Relaxed structures from a DFT study of interstitial Cl in BN (P63/mmc)

They can include metastable forms and reference structures, such as a clean host or a free molecule. Learned potentials proposed many of the starting structures, and made any amorphous part.

A periodic cell (B48ClN48, charge +1), relaxed in r2SCAN+rVV10:
97
Lattice="3.7508 -6.4965 6.5286 -7.5016 0 6.5286 -5.001 -8.662 0" pbc="T T T"
B -2.493 -7.211 1.695
N -2.49 -5.766 1.688
B -3.737 -5.044 1.728
B -1.241 -5.041 1.685
N -3.743 -7.933 1.84
N -4.987 -5.769 1.769
N -3.732 -3.597 1.755
N -1.236 -3.597 1.828
B -3.734 -9.376 1.892
B -4.988 -7.205 1.921
B -2.488 -2.882 1.901
B 0.015 -2.877 1.881
N -6.238 -7.917 2.121
N -2.494 -1.437 2.087
N 0.024 -1.439 2.099
B -6.235 -9.369 2.196
N -0.01 -7.206 4.569
N 1.253 -5.029 4.63
B -0.002 -5.759 4.687
B -3.743 -12.249 4.824
N -2.488 -11.54 4.836
N -1.238 -9.373 4.795
B -1.255 -7.932 4.763
B -6.227 -3.611 4.78
B -4.974 -1.438 4.823
B -2.487 -10.095 4.896
B -8.741 -7.93 4.949
N -2.489 -7.21 4.909
B -7.49 -5.764 4.91
B -2.488 -5.767 4.921
N -6.238 -5.044 4.904
N -1.234 -5.045 4.875
N -4.987 -2.878 4.862
N -4.986 -11.54 4.969
B -7.489 -10.098 5.026
B -4.985 -10.095 5.025
N -8.742 -9.374 4.967
N -3.732 -9.375 4.999
B -6.241 -7.927 5.042
B -3.739 -7.931 4.992
N -7.495 -7.204 5.008
N -4.988 -7.207 5.036
B -4.986 -5.766 4.974
N -3.735 -5.043 4.966
B -3.736 -3.601 4.955
B -1.235 -3.6 4.962
N -2.486 -2.881 5.009
N -6.239 -9.374 5.056
Cl 2.454 -7.296 6.332
N -6.235 -12.265 8.126
B -7.488 -11.542 8.095
B -4.982 -11.547 8.144
N -7.492 -10.098 8.086
N -4.984 -10.101 8.08
N -2.48 -10.1 8.142
B -8.745 -9.376 8.142
B -6.239 -9.381 8.069
B -3.732 -9.381 8.091
N -8.746 -7.932 8.133
N -6.241 -7.931 8.082
N -3.733 -7.931 8.089
B -7.498 -7.206 8.092
B -4.987 -7.209 8.054
B -2.476 -7.209 8.12
N -7.493 -5.76 8.121
N -4.99 -5.764 8.088
N -2.482 -5.766 8.104
B -6.244 -5.036 8.125
B -3.734 -5.04 8.083
N -3.742 -3.598 8.101
B -2.484 -11.543 8.232
N -9.996 -10.096 8.237
B -1.232 -9.376 8.212
N -1.226 -7.93 8.218
B -1.23 -5.045 8.177
N -6.246 -3.594 8.219
B -4.992 -2.876 8.183
N -3.733 -12.268 8.253
N 0.018 -5.767 8.338
B -3.734 -13.702 8.426
B 0.012 -7.208 8.4
B -6.319 -7.972 10.972
B -3.661 -7.975 11.014
N -4.991 -7.211 11.02
B -4.992 -5.68 11.038
N -8.734 -13.695 11.138
N -6.248 -9.389 11.055
N -3.726 -9.392 11.099
B -7.479 -14.422 11.216
B -7.5 -10.103 11.231
B -4.989 -10.109 11.151
N -2.47 -7.209 11.151
B -6.24 -12.26 11.339
B -8.739 -12.249 11.276
N -7.489 -11.539 11.3
N -4.989 -11.536 11.332
N -6.243 -13.706 11.375
